Computed values

- monoclinic Li₆YLuAs₄ [C2/m], +1% (100) biaxial strain: DFT-HSE06 calculated smallest direct gap 0.654 eV, energy relative to the unstrained cell 1.605 meV/atom, mean in-plane stress, positive in tension 1.478 GPa
- rhombohedral CdHg₂Zn₂Se₅ [R3m]: Stillinger-Weber (force field) elastic constant C44 20.10 GPa, Poisson's ratio (Hill average) 0.314, longitudinal speed of sound in a polycrystal 3.685 km/s, transverse speed of sound in a polycrystal 1.917 km/s, elastic Debye temperature 216.4 K
- tetragonal CaCo₂Si₂ [I4/mmm]: DFT-PBEsol density of states within about 0.2 eV of the Fermi level 0.421 states/eV per atom
- α-cristobalite SiO₂ [P4₁2₁2], +1% (001) biaxial strain: evGW0@PBEsol calculated smallest direct gap 8.975 eV [lab value: unstrained SiO2 (P42/mnm): optical gap = 8.75 eV (single crystal, 290 K, optical absorption threshold)]
- tetra-auricupride (AuCu), uniaxially strained by +2% along [110]: DFT-r2SCAN density of states within about 0.2 eV of the Fermi level 0.285 states/eV per atom, mean Fermi velocity 10.60 10⁵ m/s, energy relative to the unstrained cell 0.228 meV/atom, uniaxial stress, positive in tension -0.748 GPa
- tetragonal Pd₃Ag [I4/mmm]: DFT-r2SCAN volume 15.5 Å³ per atom
- SrAl2S4 [I422], +1.6% biaxial strain in the (110) plane, other dimensions held: DFT-HSE06 (remark: without LO-TO splitting) top optical phonon 508 cm⁻¹
- tetragonal CaMgBi [I4/mmm]: DFT-HSE06 energy of formation -0.69 eV per atom
- Cs2HfCl4Br2 [C2/m], +2% biaxial strain in the (100) plane: PET-OMAD-S (machine-learned potential) volume 32.6 Å³ per atom
- tetragonal GdScCu₂O₂Te₂ [P4mm]: DFT-PBEsol (remark: without LO-TO splitting) top optical phonon 485 cm⁻¹
- zinc blende GaN [F4̄3m], [110]–[001] shear strain: +2.4%: DFT-r2SCAN mean distance to the nearest neighbour 1.942 Å, shortest distance from Ga to its first shell of neighbours 1.942 Å, longest distance from Ga to its first shell of neighbours 1.961 Å
- TiVAl2 [P4/mmm]: DFT-PBEsol resistivity from phonons at 300 K (in the basal plane) 20.06 μΩ cm, resistivity from phonons at 300 K (along c) 19.05 μΩ cm, electron-phonon coupling constant λ 0.355, electrons' mean free path at 300 K 5.888 nm